HSE06+D3(BJ) run on triclinic C4H6N4O3S2 (P-1), -0.5% biaxial strain in the (100) plane (remark: doubtful) finished: effective mass of electrons = 2.85 m₀
r2SCAN meta-GGA run on monoclinic Sc4PAsSb2 (P2/m) finished: formation energy per atom = -1.4 eV/atom
DFT-LDA run on cubic SrPtPb (P213) finished: near-Fermi-level density of states (DOS, window half-width ≈ 0.4 eV) = 0.523 states/eV per atom
MACE-MPA-0 (machine-learned potential) run on tetragonal Ge2Si (I4/mmm) (remark: doubtful) finished: atomic volume = 20 Å³ per atom
GFN1-xTB (tight binding) run on zincblende BeTe, +2.4% uniaxial strain along [110], other dimensions held finished: energy relative to the unstrained structure = 6.593 meV atom⁻¹, uniaxial tensile stress (negative in compression) = 4.022 GPa
r2SCAN meta-GGA run on tetragonal Ti4FeCu3 (P4/mmm) (remark: doubtful) finished: formation energy per atom = -0.1 eV/atom
HISS run on W4CoAl3 (Cm) finished: magnetic moment per atom = 0.3 μB per atom
HSE06 hybrid DFT run on rhombohedral IrAsF6 (R-3) finished: effective mass of electrons = 0.72 m₀
HSE06 hybrid DFT run on tetragonal BaLiSeF (P4/nmm) finished: computed direct gap E_g,dir = 4.135 eV, hole effective mass (harmonic mean over directions) = 0.874 m₀
r2SCAN meta-GGA run on tetragonal CrB, at 10 GPa finished: computed energy band gap = 0.0 eV [experiment: CrB (orthorhombic, Bf type, Cmcm) at ambient pressure: band gap 0 eV (metallic, no gap)]
DFT-LDA run on cubic Rb2InBiBr6 (Fm-3m) finished: computed energy band gap = 0.0 eV
HSE06 hybrid DFT run on tetragonal YC2 (I4/mmm), +1.8% shear strain between [100] and [001] finished: computed energy band gap = 0.0 eV [experiment: unstrained YC2 (I4/mmm): band gap 0 eV (a metal, no gap)]